Simulation summary

Calculations on WZ InP with PBEsol yield a theoretical band gap Eg of 0.63 eV. As measured, InP (P63mc) has a band gap of 1.42 eV (nanostructure, 300 K, photoluminescence).
With r2SCAN, we obtain for AgNi2Ga (P4/mmm) a V/N of 12.8 A^3/atom.
Calculations on KBaSb (F-43m) with WC yield a me* of 0.22 m0.
With HISS, we obtain for Sr3SSe2 (P-3m1) a theoretical band gap Eg of 3.50 eV.
Calculations on TiAg (Pmma) (+2.4% biaxial strain parallel to (010)) with LDA+SOC yield a DOS near EF (about ±0.2 eV) of 1.545 states/eV per atom, a largest single-site spin moment (m_max) of 0.156 μ_B and a maximum magnitude of the site-projected orbital moment of 0.002 μ_B.
With r2SCAN, we obtain for Sr3CaN2Cl2 (R-3m) a V/N of 21.9 A^3/atom.
With PBEsol, we obtain for Al3As2Sb (P3m1) a V/N of 24.9 A^3/atom.
With HSE06, we obtain for In2AlNSb2 (I-4m2) (remark: doubtful: the cell is unstable against strain in DFT) a G_VRH of 28.83 GPa, a Hill-averaged Young's modulus of 75.51 GPa, an elastic tensor component C11 of 113.8 GPa, an elastic tensor component C12 of 37.89 GPa, an elastic tensor component C13 of 51.20 GPa and an elastic tensor component C33 of 87.15 GPa.
Calculations on TaNbN2 (P-6) with r2SCAN yield an E_form of -1.35 eV atom⁻¹.
With r2SCAN, we obtain for Sr2TaNbF14 (Pm) (+1.5% biaxial strain parallel to (001)) a cell parameter a of 4.946 Å, a b-axis lattice constant of 7.324 Å, a length of lattice vector c of 6.641 Å, a ρ of 4.949 g/cm3, an average nearest-neighbor distance of 2.015 Å and a minimum first-shell coordination distance d_min of Ta of 1.917 Å.
Calculations on Cs2MgZnSTe2 (Cm) with PET-OMAD-S (machine-learned potential) yield a G_VRH of 10.78 GPa, a Hill-averaged Young's modulus of 27.29 GPa, a Poisson's ratio (Voigt–Reuss–Hill average) of 0.265, a polycrystalline P-wave velocity of 2.742 km/s, a vt (polycrystal) of 1.550 km/s and a Debye temperature from elastic constants of 158.5 K.
With PBEsol, we obtain for Sc2PbSnO6 (R3) a V/N of 12.9 A^3/atom.
Calculations on MgCdCu4O6 (Pmm2) with MACE-MPA-0 (machine-learned potential) yield a vt (polycrystal) of 2.375 km/s and a Debye temperature from elastic constants of 351.8 K.
With HSE06, we obtain for Mg6Ir2Rh (P-3m1) a theoretical band gap Eg of 0.00 eV.
Calculations on CuCdAlTe3 (Cm) with PBEsol yield an E_form of -0.31 eV atom⁻¹.
Calculations on LaZnPO (R-3m) (-1.5% uniaxial strain parallel to [11-20]) with HSE06 yield a lowest ω_opt(Γ) (< 0 if imaginary) of 78.18 cm⁻¹.